monoclinic Y4AsP2Se (P2/m), (001) in-plane biaxial strain of +1.5% by DFT (PBEsol) -> calculated VBM–CBM gap 0.00 eV
YH2S2Cl (P21/m) by DD-RSH-CAM -> calculated VBM–CBM gap 4.38 eV
4H-SnS2 (P63mc) by HSE06+D3(BJ) -> calculated VBM–CBM gap 2.17 eV; vs experiment: band gap 2.22 eV (4-layer polytype, optical absorption)
rhombohedral ordered In0.5Al0.5N (R3m), (10-10) in-plane biaxial strain of -0.8% by r2SCAN meta-GGA -> calculated VBM–CBM gap 1.28 eV; vs experiment: In0.5Al0.5N (alloy, wurtzite, P63mc): optical gap 2.56 eV (film, sputtered on sapphire, degenerate n-type 10^20-10^21 cm-3, Burstein-Moss shifted)
orthorhombic Rb2PdS2 (Immm), uniaxially strained by -0.5% along [100] by HSE06 hybrid DFT -> calculated VBM–CBM gap 2.26 eV
alpha-SrSiO3 (C2/c), +3.6% biaxial strain in the (001) plane, other dimensions held by DD-r²SCANH -> calculated VBM–CBM gap 8.30 eV
cubic Rh7Co (Fm-3m) by HISS (remark: not the ground state) -> calculated VBM–CBM gap 0.00 eV
monoclinic Rb2CsKAg4S4 (C2/m), (100) in-plane biaxial strain of +2% by evGW0@r²SCAN -> calculated VBM–CBM gap 1.30 eV
rock-salt TaC (Fm-3m), +4.5% uniaxial strain along [110], other dimensions held by HSEsol -> calculated VBM–CBM gap 0.00 eV
rhombohedral Al4PAs2Sb (R3m), uniaxially strained by +2% along [0001] by PBE0 -> calculated VBM–CBM gap 1.66 eV
rhombohedral YCuOS (R-3m) by GAM -> calculated VBM–CBM gap 2.04 eV
BaPb2F6 (Immm) by DFT-LDA -> calculated VBM–CBM gap 4.35 eV
tetragonal VCu3 (I4/mmm) by HSE06 hybrid DFT -> calculated VBM–CBM gap 0.00 eV
tetragonal CuTaAl6 (P4/mmm), lattice parameters set to TiTaAl6 values by MS2 -> calculated VBM–CBM gap 0.00 eV
orthorhombic LuGeNO2 (Imma), lattice parameters set to LaGeNO2 values by HSE06 hybrid DFT -> calculated VBM–CBM gap 1.91 eV
tetragonal AlSc2Zr (P4/mmm), lattice parameters set to MgSc2Zr values by HSE06 hybrid DFT -> calculated VBM–CBM gap 0.00 eV
monoclinic Ag2Al2SSe3 (C2), uniaxially strained by +2.4% along [100] by HSE06 hybrid DFT -> calculated VBM–CBM gap 2.46 eV
HfAuIn (Cmcm) by HSE06 hybrid DFT -> calculated VBM–CBM gap 0.00 eV
monoclinic CdAl2GeSbAs3 (Cm) by evGW0@r²SCAN -> calculated VBM–CBM gap 1.54 eV
cubic MgTaRh2 (Fm-3m) by SG4 -> calculated VBM–CBM gap 0.00 eV
rhombohedral Y2LuAlO6 (R-3) by DD-r²SCANH -> calculated VBM–CBM gap 7.01 eV
rhombohedral LiFeSn2O6 (R3) by HSE06 hybrid DFT (remark: not the ground state) -> calculated VBM–CBM gap 3.68 eV
MgHgZn2Se4 (P3m1) by HSE06 hybrid DFT -> calculated VBM–CBM gap 1.35 eV
XeF2 (I4/mmm) by DSH+SOC -> calculated VBM–CBM gap 7.29 eV
tetragonal Ga3BAs4 (P-4m2) by r²SCAN0 -> calculated VBM–CBM gap 2.08 eV
trigonal caesium hexafluorotitanate (Cs2TiF6) (P-3m1) by r2SCAN meta-GGA -> calculated VBM–CBM gap 5.51 eV
Ti2HgBr4 (C2/m) by BEEF-vdW -> calculated VBM–CBM gap 0.21 eV
BTe (R-3m) by rMS-RPBEl -> calculated VBM–CBM gap 1.60 eV
3R-silver gallate by r2SCAN meta-GGA -> calculated VBM–CBM gap 1.07 eV; vs experiment: band gap 2.5 eV (3-layer polytype, powder, diffuse reflectance)
InGaAl2N4 (I-42m), -2.4% biaxial strain in the (001) plane by evGW0@r²SCAN -> calculated VBM–CBM gap 3.46 eV
CoAl2Cu (P4/mmm) by optB86b-vdW -> calculated VBM–CBM gap 0.00 eV
rhombohedral Ag2MgSnCl6 (R3) by PBE0 -> calculated VBM–CBM gap 4.96 eV